At the TPSS level, SnSi₃O₈ (No. 65) shows a theoretical widest DOS gap near the Fermi level E_F of 3.681 eV and a theoretical energy separation between the highest filled and lowest empty states of 3.681 eV.
At the r2SCAN0 level, BiSb₃SeTe₅ (No. 8) shows a theoretical widest DOS gap near the Fermi level E_F of 0.924 eV and a theoretical energy separation between the highest filled and lowest empty states of 0.924 eV.
According to DFT (LDA), tantalum pentoxide (No. 55) has a theoretical widest DOS gap near the Fermi level E_F of 2.931 eV and a theoretical energy separation between the highest filled and lowest empty states of 2.931 eV. In experiments on Ta2O5 (Amm2), the band gap is 4.0 eV (powder, diffuse reflectance).
According to DFT-PBEsol, Cl(Se) in Mn₂SSe (No. 166) (1-in-7 replacement) has a theoretical widest DOS gap near the Fermi level E_F of 0.488 eV and a theoretical energy separation between the highest filled and lowest empty states of 0.000 eV.
According to DFT-PBE, GaAl₂Sb₃ (No. 119) has a theoretical widest DOS gap near the Fermi level E_F of 0.750 eV and a theoretical energy separation between the highest filled and lowest empty states of 0.750 eV.
At the HSE06@PBE level, neutral As(P) (next to 3 Al and 1 In) in InAl₂P₂As (No. 156) (24-atom host supercell) shows a theoretical widest DOS gap near the Fermi level E_F of 1.349 eV and a theoretical energy separation between the highest filled and lowest empty states of 1.349 eV.
At the r2SCAN+D3(BJ) level, Ta substituting for Cr in CrO3 (Ama2) (12.5% Ta) shows a theoretical widest DOS gap near the Fermi level E_F of 1.554 eV and a theoretical energy separation between the highest filled and lowest empty states of 1.554 eV. Experimentally, undoped CrO3 (Ama2) has a band gap of 2.0 eV.
According to DFT-HSE06, neutral Y(Sc) in YSc₂Ga₂N₅ (No. 166) (30-atom host supercell) has a theoretical widest DOS gap near the Fermi level E_F of 2.098 eV and a theoretical energy separation between the highest filled and lowest empty states of 2.098 eV.
At the HSE06+D3(BJ) level, Ag₂ClBr (No. 166) ((0001) biaxial strain ε = -1.5% (a {111} plane of the underlying cubic structure)) shows a theoretical widest DOS gap near the Fermi level E_F of 2.162 eV and a theoretical energy separation between the highest filled and lowest empty states of 2.162 eV.
According to revPBE, Se(Bi) in half-Heusler YNiBi (No. 216) (1-in-8 replacement) has a theoretical widest DOS gap near the Fermi level E_F of 0.310 eV and a theoretical energy separation between the highest filled and lowest empty states of 0.000 eV.
According to DFT-PBE, Nb(Ti) in zirconium titanate (No. 4) (1-in-4 replacement) has a theoretical widest DOS gap near the Fermi level E_F of 2.517 eV and a theoretical energy separation between the highest filled and lowest empty states of 0.000 eV. When undoped ZrTiO4 (alloy, Pbcn) is measured, the band gap is 3.65 eV (diffuse reflectance at room temperature).
At the DFT-PBEsol level, Hg(Cd) in CdZnTiSe₄ (No. 82) (-3% biaxial strain in the (001) plane, 1/5 doping) shows a theoretical widest DOS gap near the Fermi level E_F of 0.547 eV and a theoretical energy separation between the highest filled and lowest empty states of 0.547 eV.
According to DFT-PBE, Re(W) (site 3 of 3) in W₃MoSSe₇ (No. 156) (1-in-9 replacement) has a theoretical widest DOS gap near the Fermi level E_F of 0.598 eV and a theoretical energy separation between the highest filled and lowest empty states of 0.000 eV.
According to DFT-PBEsol, Ba₃TiMoO₈ (No. 160) has a theoretical widest DOS gap near the Fermi level E_F of 2.834 eV and a theoretical energy separation between the highest filled and lowest empty states of 2.834 eV.
At the DFT-PBE level, neutral Ga(In) in Sc₂InGaO₆ (No. 146) (40-atom host supercell) shows a theoretical widest DOS gap near the Fermi level E_F of 3.053 eV and a theoretical energy separation between the highest filled and lowest empty states of 3.053 eV.
At the DFT-PBE level, B(C) (site 3 of 5) in 15R-silicon carbide (No. 160) (1-in-20 replacement) shows a theoretical widest DOS gap near the Fermi level E_F of 1.396 eV and a theoretical energy separation between the highest filled and lowest empty states of 0.000 eV. As measured, undoped SiC (15R, R3m) has a band gap of 3.0 eV (indirect).
At the DFT (LDA) level, α-quartz silica (No. 152) shows a theoretical widest DOS gap near the Fermi level E_F of 5.619 eV and a theoretical energy separation between the highest filled and lowest empty states of 5.619 eV. In experiments on it, the band gap is 9.0 eV (quartz, approximate).
According to SCAN, Li₂TaNbO₆ (No. 146) has a theoretical widest DOS gap near the Fermi level E_F of 3.936 eV and a theoretical energy separation between the highest filled and lowest empty states of 3.936 eV.
At the DFT-r2SCAN level, KLaTi₂O₆ (No. 123) shows a theoretical widest DOS gap near the Fermi level E_F of 2.273 eV and a theoretical energy separation between the highest filled and lowest empty states of 2.273 eV.
According to r2SCANh, a neutral O interstitial in O3-NaCoO2 (R-3m) (28-atom cell) has a theoretical widest DOS gap near the Fermi level E_F of 3.234 eV and a theoretical energy separation between the highest filled and lowest empty states of 3.234 eV.
According to PBE+D3(BJ), Br(Se) in Sn₃S₅Se (No. 156) (1-in-4 replacement) has a theoretical widest DOS gap near the Fermi level E_F of 0.963 eV and a theoretical energy separation between the highest filled and lowest empty states of 0.000 eV.
At the DFT-PBEsol level, ScIn3Al2N6 (Cm) shows a theoretical widest DOS gap near the Fermi level E_F of 1.188 eV and a theoretical energy separation between the highest filled and lowest empty states of 1.188 eV.
At the DFT-HSE06 level, SiGe (No. 38) ((100) biaxial strain ε = -1.2% (a {110} plane of the underlying cubic structure)) shows a theoretical widest DOS gap near the Fermi level E_F of 0.973 eV and a theoretical energy separation between the highest filled and lowest empty states of 0.973 eV. When Si0.5Ge0.5 (alloy, amorphous) is measured, the optical gap is 1.43 eV (film, hydrogenated a-Si,Ge:H, about 50 at.% Ge, magnetron sputtered, Tauc plot).
At the DFT-r2SCAN level, K(Cs) in B1 cesium fluoride (1-in-16 replacement) shows a theoretical widest DOS gap near the Fermi level E_F of 6.099 eV and a theoretical energy separation between the highest filled and lowest empty states of 6.099 eV. Experiment gives undoped CsF (Fm-3m) a band gap of 9.9 eV.